Computed values

formula & space group & system & experimental value & method & remark & result \\
\hline
GeMgO2 & Cmc21 & - & - & GW (G0W0 from PBE) & - & calculated minimum vertical band gap 3.382 eV \\
InAl2GaS6 (indium aluminum gallium sulfide) & R3 & +3.6% biaxial strain in the (11-20) plane, other dimensions held & - & LDA & - & mean NN distance 2.430 Å; distance from aluminum to the closest atom in its first coordination shell 2.394 Å; longest Al–neighbour distance in the first coordination sphere 2.546 Å \\
Rb3InO2 (rubidium indium oxide) & R-3c & - & - & HSE03 & - & calculated minimum vertical band gap 0.576 eV \\
AsBrCd2 & P3m1 & - & - & PET-OMat-S+D3(BJ) (machine-learned potential) & without LO-TO splitting & highest-frequency Γ mode without LO–TO splitting 212 cm⁻¹ \\
K2BiNbS6 (potassium bismuth niobium sulfide) & P4/m & at 6 GPa & - & PBE & - & calculated E_gap 0.0 eV \\
Ga2S2Te & I41md & -2.4% biaxial strain in the (001) plane & - & PBEsol & - & volume 25 Å^3/atom \\
ScInAlN3 (scandium indium aluminum nitride) & C2/m & -2.4% biaxial strain in the (100) plane & - & SevenNet-l3i5 (machine-learned potential) & - & volume 11 Å^3/atom \\
Ti3TaSi4 (titanium tantalum silicide) & Pmmm & - & - & PET-MAD-S 1.6 (machine-learned potential) & - & volume 15 Å^3/atom \\
Si3C2Ge & P63mc & - & - & PBEsol & - & ΔHf 0.2 eV atom⁻¹ \\
RhIrNiAl intermetallic & R3m & - & - & SevenNet-l3i5 (machine-learned potential) & - & lowest q = 0 optical phonon frequency ν_opt (minus sign if imaginary) 53.64 cm⁻¹ \\
Ba2TiSnO6 (barium titanium tin oxide) & P4/mmm & - & - & PBEsol & - & cell parameter a 4.061 Å; length of lattice vector c 8.081 Å; density 6.693 g/cm^3; mean NN distance 2.161 Å; distance from titanium to the closest atom in its first coordination shell 1.939 Å; longest Ti–neighbour distance in the first coordination sphere 2.031 Å \\
beta-Si3N4 & P63/m & - & a = 7.595, c = 2.902 Å (β, X-ray diffraction), density 3.2 g/cm³ (ceramic, hot-pressed, >95% Si3N4) & PBEsol & - & cell parameter a 7.627 Å; length of lattice vector c 2.911 Å; density 3.177 g/cm^3; mean NN distance 1.737 Å; distance from nitrogen to the closest atom in its first coordination shell 1.734 Å; longest N–neighbour distance in the first coordination sphere 1.741 Å \\
Heusler Fe2SnTi & - & -1.5% biaxial strain in the (001) plane & unstrained Fe2SnTi (Fm-3m): volume 14.01 Å³/atom (diffraction) & LDA & - & volume 13 Å^3/atom \\
RuFe2Ni intermetallic & P4/mmm & +1% uniaxial strain along [001] & - & r2SCAN & - & magnetic moment 1.9 μB per atom \\
Ga4InP4Sb & R3m & on the lattice of InGa4As4Sb & - & PBEsol & - & mean NN distance 2.469 Å; mean distance between the phosphorus site and the 4 closest atoms 2.506 Å \\
In8P3As5 & R3m & - & - & PET-MAD-S 1.6+D3(BJ) (machine-learned potential) & - & lowest q = 0 optical phonon frequency ν_opt (minus sign if imaginary) 22.75 cm⁻¹ \\